Computed values

tetragonal CeMnGe (space group P4/nmm, #129) / the Hubbard-I limit (on PBEsol, with multiplets scaled to measurement) / f-ion valence in the Hubbard-I approximation 3 / valence-band-to-f charge-transfer energy in the Hubbard-I approximation 3.7 eV
cubic Tl₆Mo₂O₉ (space group Fm-3m, #225) / DFT (r2SCAN) / magnetization M 0.00 μB per atom
monoclinic Y₃Hf₂N₅ (space group C2/m, #12) / DFT (r2SCAN) / surface energy γ of the lowest-energy face in its most stable termination 1.36 J/m2 / work function Φ for the most stable facet and termination 1.57 eV
hexagonal Zr₇WB₁₆ (space group P6/mmm, #191), dilute W impurity / DFT (r2SCAN) / enthalpy of solution of the dopant -0.28 eV / dissolution energy per dopant atom at saturation 0.82 eV / solute misfit volume ΔV -6.0 Å³ / solute-vacancy binding energy 0.92 eV
orthorhombic PbY₂S₄ (space group Cmcm, #63) / DFT (r2SCAN) / bulk elastic modulus 63 GPa
K2TaNbO6 (space group P4mm), (110) surface / DFT (r2SCAN) / valence band maximum below the vacuum level 6.25 eV
Ag2SnF6 (space group P-31m) / hybrid DFT (HSE06) / theoretical lowest direct bandgap 3.40 eV
tetragonal Ba₇I₂F₁₂ (space group I4/mmm, #139) / DD-r2SCANH with spin-orbit coupling / energy by which the lowest direct gap exceeds the band gap with the DD-r2SCANH functional 0.00 eV
tetragonal Nb₅Ge₃ / DFT (r2SCAN) / crystallographic density D_x 8.50 g cm⁻³ / ΔE vs. competing phases 13 meV per atom / cohesion energy 6.02 eV per atom / total density of states (TDOS) at E_F 0.45 per eV per atom; vs expt.: density = 8.55 g/cm³ (W5Si3 type, X-ray density)
monoclinic zinc tungstate (ZnWO₄) (space group P2/c, #13) / DD-RSH-CAM with spin-orbit coupling / theoretical bandgap energy 5.48 eV
Nd2NiSn (space group Cmcm) / DFT-PBEsol / bulk elastic modulus 65 GPa
(001) orthorhombic RuZnSn surface (space group Cmcm, #63) / the study of a molecule's splitting in DFT (r2SCAN, on a path from the gas that only a learned potential relaxed) (remark: on (001)) / dissociative adsorption barrier of gas-phase H₂ (r2SCAN) 0 eV